LaPdSb [P63mc] was studied in r²SCAN, where its volume equals 25.5 Å³/atom.
Within r²SCAN, TiW3 [Immm] is found to have a volume of 15.8 Å³/atom.
Within r²SCAN, Rb3AlO3 [C2/m] is found to have a volume of 19.4 Å³/atom.
ferric arsenate [P3121] was studied in HSE06, where its volume equals 15.6 Å³/atom. In experiments on FeAsO4 (P21/c), the volume is 12.36 Å³/atom (diffraction).
NaInHfTeSe6 [C2] was studied in r²SCAN+rVV10, where its volume equals 27.4 Å³/atom.
Mg4Zn4P12ON24 [Cm] was studied in r²SCAN+rVV10, where its volume equals 11.6 Å³/atom.
Nb2Se3 [P63/mmc] was studied in r²SCAN+rVV10, where its volume equals 20.2 Å³/atom. In the lab, Nb2Se3 (P21/m) shows a volume of 20.02 Å³/atom (diffraction).
Within r²SCAN, Th2CAs [R-3m] is found to have a volume of 23.1 Å³/atom.
Within r²SCAN+rVV10, BeAl6As4Se4 [F-43m] is found to have a volume of 22.5 Å³/atom.
Au2Cr3O12 [I41/a] was studied in r²SCAN+U, where its volume equals 26.5 Å³/atom.
CsTh2As2P [P-3m1] was studied in r²SCAN+rVV10, where its volume equals 31.9 Å³/atom.
Within r²SCAN+rVV10, bismuth pentafluoride [I4/m] is found to have a volume of 14.1 Å³/atom. Experiment gives BiF5 (I4/m) a volume of 15.26 Å³/atom (diffraction).
LiMg7Mo16O32 [P1] was studied in r²SCAN+U, where its volume equals 12.1 Å³/atom.
Within r²SCAN, B20 manganese monosilicide is found to have a volume of 11.8 Å³/atom. Measurements on it find a volume of 11.82 Å³/atom (diffraction).
Cu7Se4 [Cmm2] was studied in r²SCAN, where its volume equals 16.3 Å³/atom.
Within r²SCAN, Ag2Hg2SiSe3S2 [P1] is found to have a volume of 25.1 Å³/atom.